Formula, Space group, Case, observed, Method, Remark, Result
HfCd, P4mm, -, -, r²SCAN, -, cell volume per atom 21.3 Å³/atom
ScTi₅N₆, #12, -, -, r²SCAN, -, net magnetization 0.00 μB/atom
Ge₇Se₁₂Cl₄, #81, -, -, r2SCAN+rVV10, -, bulk modulus K 15 GPa
Ag4TeO5, C2/c, -, -, r2SCAN+rVV10, -, modulus of elasticity in shear 13 GPa; Young modulus 37 GPa
Rh₂TiSn (114), #139, -, -, PBEsol, -, E_surf 1.96 J m⁻²
LuSiO₃, #92, -, -, HSE06, -, computed bandgap 5.61 eV
La₂Pt₈As, #38, -, -, r²SCAN, -, crystal density 15.17 g cm⁻³; E_compound − E_competing phases -32 meV/atom; cohesive energy of the solid 6.04 eV atom⁻¹; density of states at the Fermi level 0.41 per eV per atom
La₇MgMn₄Fe₃O₂₄, #146, -, -, r2SCAN+U, -, crystal density 6.35 g cm⁻³; E_compound − E_competing phases 9 meV/atom
In₂Ti₅N₃, #166, "neutral In vacancy (V_In), indium chemical potential at its upper limit", -, r²SCAN, -, E_f 1.72 eV
PbS (lead sulfide), #12, -, PbS (Fm-3m): volume 26.15 Å³/atom (diffraction), r2SCAN+rVV10, -, cell volume per atom 34.5 Å³/atom
RbLaZr₇O₁₆, #146, -, -, r²SCAN, -, cell volume per atom 12.9 Å³/atom
ZrNiGe half-Heusler, -, -, -, r²SCAN, -, crystal density 7.36 g cm⁻³; E_compound − E_competing phases -96 meV/atom; cohesive energy of the solid 5.60 eV atom⁻¹
PtPbBi, F-43m, (110) surface, -, r2SCAN+rVV10, -, vacuum work function 4.21 eV
Ti10Si5Te2, Ccce, -, -, r²SCAN, -, E_form -0.77 eV atom⁻¹
NaCl-type thorium mononitride, -, -, bulk modulus 175 GPa (298 K), r²SCAN, -, bulk modulus K 187 GPa
La5Si3, I4/mcm, (001) surface, -, r²SCAN, -, E_surf 0.78 J m⁻²
CaO₂ (calcium peroxide), #15, "ion: H, by: interstitial, directions: 3", -, a learned potential (on structures that it relaxed and DFT didn't), -, MLFF-predicted migration energy Em for 3D diffusion of H_i 0.21 eV
K₈Na₇RuC₁₆, #6, -, -, r²SCAN, the magnetic order is undecided, net magnetization 0.09 μB/atom
BaZnGaO, #129, -, -, r²SCAN, -, surface energy γ of the lowest-energy face in its most stable termination 0.55 J m⁻²
wurtzite-derived magnesium germanium nitride (100), -, -, -, r²SCAN, -, ionization potential 4.97 eV
HP-clinoenstatite magnesium metasilicate (221̄), -, -, -, r²SCAN, -, E_surf 1.35 J m⁻²
K₂MgSe₂ (100), #72, -, -, r2SCAN+rVV10, -, E_surf 0.42 J m⁻²
FeGaAlSe₄, #82, -, -, r²SCAN, -, maximum on-site magnetic moment 3.35 μB; magnetic polarization J 0.00 T; energy change from FM to the most stable non-FM ordering -9 meV per magnetic atom
Ta₃Au₂C₂, #166, -, -, the RPA on the rivals' mixture (on r2SCAN's orbitals), -, E_RPA(compound) − E_RPA(competing phases) 27 meV/atom
Dy₂NiSn₆, #65, -, -, r²SCAN, -, E_form -0.49 eV atom⁻¹
Ga₅Al(BO₃)₆ (101̄4), #147, -, -, r²SCAN, -, E_surf 0.90 J m⁻²
ScGa2Al3, P4/mmm, -, -, r²SCAN, -, E_form -0.31 eV atom⁻¹
TaI₂Cl₂, #71, -, -, r2SCAN+rVV10, -, bulk modulus K 19 GPa
Na₂Si₄O₉ (sodium tetrasilicate), #14, -, -, r2SCAN+rVV10, -, net magnetization 0.00 μB/atom
MgAl₇Sb₈, #216, -, -, r²SCAN, -, average energy of a set of vacancies 1.25 eV
YRuSi₂ (041), #63, -, -, r²SCAN, -, E_surf 1.57 J m⁻²
RbHf₄N₅, #160, -, -, r²SCAN, -, bulk modulus K 177 GPa